1. trigonal TaNbC [P3m1]: r2SCAN volume 14.0 Å³ per atom
2. LuAl3O6 [R3], +0.8% uniaxial strain along [1-100]: r2SCAN mean electron effective mass 0.39 electron masses
3. bcc iron [Im$\bar{3}$m]: LDA volume 10.5 Å³ per atom [measured: volume = 11.77 Å³/atom (300 K, diffraction)]
4. tetragonal Ta$_{2}$NbC$_{3}$ [I4/mmm], applied [100]–[001] shear of +4.5%: r2SCAN density of states within about 0.2 eV of the Fermi level 0.272 states/eV per atom
5. rhombohedral Zn$_{2}$GaIn$_{3}$O$_{8}$ [R$\bar{3}$m], biaxial ε$_{∥}$ = +1.2%, (0001) plane: HSE06@PBE calculated smallest direct gap 2.888 eV
6. orthorhombic Pb$_{2}$LaNbO$_{6}$ [Pmm2]: MACE-MPA-0 (machine-learned potential) lowest optical phonon at the zone centre (negative if imaginary) -111.2 cm⁻¹
7. cubic Al$_{4}$SbAs$_{3}$ [P$\bar{4}$3m], biaxial ε$_{∥}$ = +1.5%, (001) plane: GW (G0W0@PBE) calculated band gap 1.16 eV
8. tetragonal HfSn$_{3}$Se$_{8}$ [I$\bar{4}$2m], biaxial ε$_{∥}$ = -1.5%, (001) plane: PET-OMAD-S (machine-learned potential) volume 24.6 Å³ per atom
9. tetragonal La$_{2}$GaAlO$_{6}$ [P4/mbm]: MACE-MPA-0 (machine-learned potential) highest zone-centre vibration of the computed cell 699.4 cm⁻¹, energy relative to the I4/m order 2.684 meV/atom
10. K3NaCu4Mo4N8 [I-4m2], at 4.5 GPa: PBE volume 15.5 Å³ per atom
11. Ag [Fm-3m]: PET-OMat-S (machine-learned potential) shear modulus (Hill average) 21.85 GPa, Young's modulus (Hill average) 60.51 GPa, elastic constant C11 102.4 GPa, elastic constant C12 79.86 GPa, elastic constant C44 33.95 GPa, Poisson's ratio (Hill average) 0.385 [measured: shear modulus = 30.3 GPa (293 K, isotropic aggregate), Young's modulus = 79 GPa (polycrystal, 291 K, worked, static or longitudinal vibrations), C11 = 124 GPa (A1, single crystal, 298 K, adiabatic), C12 = 93 GPa (single crystal, 300 K), C44 = 46 GPa (single crystal, 300 K), Poisson's ratio = 0.367 (fcc)]
12. In2GaAlN4 [Pm]: HSE06 calculated smallest direct gap 1.972 eV